Simulation summary

Within GGA-PBEsol, AgGaSe2 in Pna21 is found to have a volume of 24.3 Å³/atom. In experiments on AgGaSe2 (I-42d), the volume is 24.42 Å³/atom (diffraction).

Within r²SCAN, a (001) film of Zn3In (about 8 Å thick, with Pb for the outermost In) is found to have a computed band gap of 0.00 eV.

Within HSE06, Ca₂Ag₈BiSb in P4̄m2 is found to have a density of states within about 0.4 eV of the Fermi level of 0.317 states/eV per atom and an energy of mixing from CaAg4Bi and CaAg4Sb in the F-43m structure of -1.308 meV/atom.

Within GGA-PBEsol, the Ag₂GaBO₄ (100) surface in I4̄ (7.3 Å slab) is found to have a surface energy of 1.17 J/m2.

the MgCd₂Se₃ (110) surface in C2/m (11.2 Å slab) was studied in HISS+SOC (remark: doubtful: it includes the strain energy of another functional's geometry), where its surface energy equals 0.43 J/m2.

A Ge atom occupying an In lattice site (GeIn) in rock salt indium(II) telluride (1 out of 16) was studied in HSE06, where its density of states within about 0.4 eV of the Fermi level equals 0.384 states/eV per atom.

The (10-10) surface of MoPd5 in P-62m (4.1 Å film) was studied in GGA-PBEsol, where its work function equals 5.02 eV.

Within MACE-MPA-0 (machine-learned potential), K₂NiCl₄ in I4/mmm is found to have a volume of 25.8 Å³/atom.